Calculated properties

When rocksalt SrO (Fm-3m, #225) is calculated with PBEsol, the calculated minimum direct band gap is 3.236 eV. Experimentally, it has a smallest direct gap of 5.79 eV (NaCl type, single crystal, 2 K, direct gap at X point).

We ran LAK on C54 TiSi2 (Fddd) and found that its density of electronic states g(E) within roughly 0.2 eV on either side of the Fermi level is 0.341 states/eV per atom.

When hexagonal LiO (4.5 GPa) is calculated with GW (G0W0@PBE), the calculated electronic band gap is 5.42 eV. In the lab, LiO (P63/mmc) at ambient pressure shows an optical gap of 3.0 eV (powder, 295 K, UV/Vis diffuse reflectance).

We ran PET-MAD-S 1.6 (machine-learned potential) on diamond-cubic Ge (Fd-3m, #227) (1 GPa) and found that its atomic volume is 22.6 Å3/atom. As measured, Ge (Fd-3m) at ambient pressure has a volume of 22.64 Å³/atom (298 K, diffraction).